{"formula": "YScN2", "sg": "P3m1", "xc": "DFT (PBEsol)", "lattice constant a [Å]": 3.300, "lattice constant c [Å]": 16.16}
{"formula": "Nb4CN3", "sg": "Cmm2", "xc": "DFT-LDA", "lattice constant a [Å]": 5.662, "lattice constant b [Å]": 5.885, "lattice constant c [Å]": 5.092}
{"formula": "TaNbO5", "sg": "Pm", "case": "Mo(Nb), 1-in-4 replacement", "xc": "DFT (PBE)", "lattice constant a [Å]": 3.877, "lattice constant b [Å]": 3.875, "lattice constant c [Å]": 6.829, "mean distance from the doped site to its 6 nearest neighbours [Å]": 1.973, "change in volume per atom [%]": -0.318}
{"formula": "ordered Ba0.5Sr0.5NbO3", "sg": "Fm-3m", "xc": "DFT (PBE)", "lattice constant a [Å]": 8.193}
{"formula": "YNbO4", "sg": "P2_1", "xc": "DFT (PBE)", "lattice constant a [Å]": 5.243, "lattice constant b [Å]": 5.222, "lattice constant c [Å]": 5.427}
{"formula": "ordered Mg0.5Cd0.5Te", "sg": "I-42d", "xc": "DFT (PBEsol)", "lattice constant a [Å]": 6.460, "lattice constant c [Å]": 12.96, "density [g/cm³]": 4.815, "mean distance to the nearest neighbour [Å]": 2.793, "mean distance from Te to its 4 nearest neighbours [Å]": 2.800}
{"formula": "ZrWAl6", "sg": "C2/m", "case": "in-plane biaxial strain of +1%, (001)-oriented, i.e. {101} in the tetragonal setting", "xc": "DFT (PBEsol)", "lattice constant a [Å]": 9.490, "lattice constant b [Å]": 3.883, "lattice constant c [Å]": 7.665}
{"formula": "La7RuPdTe2", "sg": "Cm", "case": "Cl(Te) (7-fold site), 25% Cl-doped", "xc": "DFT-LDA", "lattice constant a [Å]": 18.72, "lattice constant b [Å]": 3.961, "lattice constant c [Å]": 9.741, "mean distance from the doped site to its 7 nearest neighbours [Å]": 3.156, "change in volume per atom [%]": -2.305}
{"formula": "ZrGeO4", "sg": "Cmmm", "xc": "DFT (PBEsol)", "lattice constant a [Å]": 6.537, "lattice constant b [Å]": 6.678, "lattice constant c [Å]": 3.060}
{"formula": "Cs2NiO2", "sg": "I4/mmm", "case": "Li(Ni), 1-in-5 replacement", "xc": "DFT (PBEsol)", "lattice constant a [Å]": 4.306, "lattice constant c [Å]": 13.55, "mean distance from the doped site to its 2 nearest neighbours [Å]": 1.780, "change in volume per atom [%]": -0.953}
{"formula": "Si2CGe", "sg": "Pmn2_1", "xc": "DFT-LDA", "lattice constant a [Å]": 3.363, "lattice constant b [Å]": 7.118, "lattice constant c [Å]": 4.838, "density [g/cm³]": 4.037, "mean distance to the nearest neighbour [Å]": 2.005, "shortest distance between two atoms [Å]": 1.899}
{"formula": "ordered Ta0.5Nb0.5SiC2", "sg": "P3m1", "xc": "DFT (PBEsol)", "lattice constant a [Å]": 3.202, "lattice constant c [Å]": 10.96}
{"formula": "LiFeAs", "sg": "P4/nmm", "expt.": "a = 3.77, c = 6.319 Å (single crystal, 90 K, single-crystal X-ray diffraction)", "xc": "DFT (PBEsol)", "remark": "doubtful", "lattice constant a [Å]": 3.745, "lattice constant c [Å]": 6.093, "density [g/cm³]": 5.352, "mean distance to the nearest neighbour [Å]": 2.440, "shortest distance between two atoms [Å]": 2.318}
{"formula": "GaAl3N4", "sg": "Pm", "xc": "DFT (PBE)", "lattice constant a [Å]": 5.087, "lattice constant b [Å]": 3.152, "lattice constant c [Å]": 5.458, "density [g/cm³]": 3.921, "mean distance to the nearest neighbour [Å]": 1.910, "β of the conventional cell [°]": 90.04}
{"formula": "tetragonal BaPbO3", "expt.": "BaPbO3 (perovskite type): density 8.352 g/cm³ (X-ray cell volume)", "xc": "DFT (PBEsol)", "lattice constant a [Å]": 5.987, "lattice constant c [Å]": 8.723, "density [g/cm³]": 8.339, "mean distance to the nearest neighbour [Å]": 2.284, "mean distance from Pb to its 6 nearest neighbours [Å]": 2.173}
{"formula": "V3B4", "sg": "Immm", "expt.": "a = 2.982, b = 3.06, c = 13.225 Å (295 K, diffraction, on the paper's own axes), density 5.43 g/cm³ (orthorhombic, theoretical density)", "xc": "DFT (PBEsol)", "lattice constant a [Å]": 2.965, "lattice constant b [Å]": 3.015, "lattice constant c [Å]": 13.14, "density [g/cm³]": 5.541, "mean distance to the nearest neighbour [Å]": 1.949, "shortest distance between two atoms [Å]": 1.725}
{"formula": "Ge5Si", "sg": "R3", "case": "In substituting for Si (site 2 of 2), 1 in 4", "xc": "DFT (PBE)", "lattice constant a [Å]": 7.005, "lattice constant c [Å]": 20.16, "mean distance from the doped site to its 4 nearest neighbours [Å]": 2.611, "change in volume per atom [%]": 2.285}
{"formula": "filled skutterudite LaFe4P12", "expt.": "a = 7.832 Å (filled skutterudite)", "xc": "DFT (PBE)", "lattice constant a [Å]": 7.827}
{"formula": "CsLaNF", "sg": "R3m", "xc": "DFT (PBE)", "lattice constant a [Å]": 3.855, "lattice constant c [Å]": 21.51, "density [g/cm³]": 5.486, "mean distance to the nearest neighbour [Å]": 2.678, "shortest distance between two atoms [Å]": 2.407}
{"formula": "ordered Sn0.5Si0.5SSe", "sg": "C2", "case": "in-plane biaxial strain of +3%, (001)-oriented, i.e. {110} in the tetragonal setting", "xc": "DFT (PBEsol)", "lattice constant a [Å]": 8.034, "lattice constant b [Å]": 9.732, "lattice constant c [Å]": 5.696}
{"formula": "WN", "sg": "P63mc", "case": "B substituting for N, 1 in 18", "xc": "DFT (PBEsol)", "lattice constant a [Å]": 2.912, "lattice constant c [Å]": 6.358, "mean distance from the doped site to its 4 nearest neighbours [Å]": 2.367, "change in volume per atom [%]": 0.679}
{"formula": "4H-SiC", "sg": "P63mc", "expt.": "a = 3.08 Å (4H, may contain about 1 at% Al, X-ray diffraction), density 3.22 g/cm³ (4H, 298 K, from lattice parameters)", "xc": "DFT (PBE)", "lattice constant a [Å]": 3.094, "lattice constant c [Å]": 10.13, "density [g/cm³]": 3.171, "mean distance to the nearest neighbour [Å]": 1.894, "shortest distance between two atoms other than H [Å]": 1.893}
{"formula": "Na2Nb4O11", "sg": "C2/m", "xc": "DFT (PBEsol)", "lattice constant a [Å]": 16.03, "lattice constant b [Å]": 3.772, "lattice constant c [Å]": 11.13}
{"formula": "ordered Sn0.25Si0.75", "sg": "P3m1", "xc": "DFT (PBE)", "lattice constant a [Å]": 4.054, "lattice constant c [Å]": 6.727}
{"formula": "V3C2F", "sg": "P-4m2", "case": "Sn(V) (4-fold site), 8.33% Sn-doped", "xc": "DFT (PBE)", "lattice constant a [Å]": 2.796, "lattice constant c [Å]": 8.370, "mean distance from the doped site to its 4 nearest neighbours [Å]": 2.404, "change in volume per atom [%]": 4.965}
{"formula": "Si", "sg": "C2/m", "expt.": "Si (phase not stated): density 2.33 g/cm³ (77 K)", "xc": "DFT (PBE)", "lattice constant a [Å]": 13.91, "lattice constant b [Å]": 3.867, "lattice constant c [Å]": 6.360, "density [g/cm³]": 2.197, "mean distance to the nearest neighbour [Å]": 2.349, "β of the conventional cell [°]": 96.84}
{"formula": "In3P2As", "sg": "I4/mmm", "case": "Pb substituting for In (next to 4 As and 2 P), 16.7% Pb", "xc": "r2SCAN meta-GGA", "lattice constant a [Å]": 3.968, "lattice constant c [Å]": 16.81, "mean distance from the doped site to its 6 nearest neighbours [Å]": 2.827, "change in volume per atom [%]": 2.427}
{"formula": "WV3O8", "sg": "Pmm2", "case": "N(O) (site 5 of 6), 12.5% N-doped", "xc": "r2SCAN meta-GGA", "lattice constant a [Å]": 3.902, "lattice constant b [Å]": 6.123, "lattice constant c [Å]": 8.295, "mean distance from the doped site to its 3 nearest neighbours [Å]": 1.909, "change in volume per atom [%]": -1.336}
{"formula": "β-HgS", "expt.": "a = 5.852 Å (diffraction)", "xc": "r2SCAN meta-GGA", "lattice constant a [Å]": 5.937}
{"formula": "ordered Hf0.5Zr0.5As", "sg": "P-6m2", "case": "Sb(As) (next to 6 Zr), 1-in-16 replacement", "xc": "DFT (PBE)", "lattice constant a [Å]": 3.834, "lattice constant c [Å]": 12.90, "mean distance from the doped site to its 6 nearest neighbours [Å]": 2.921, "change in volume per atom [%]": 1.165}
{"formula": "Si4C3Ge", "sg": "I-42m", "case": "B substituting for Si, 1 in 16", "xc": "DFT (PBE)", "lattice constant a [Å]": 4.638, "lattice constant c [Å]": 9.256, "mean distance from the doped site to its 3 nearest neighbours [Å]": 1.781, "change in volume per atom [%]": -2.423}
{"formula": "Rb2Ca2AsSb", "sg": "P4mm", "case": "under +1.5% of biaxial strain in the (001) plane", "xc": "DFT (PBEsol)", "lattice constant a [Å]": 5.292, "lattice constant c [Å]": 8.049}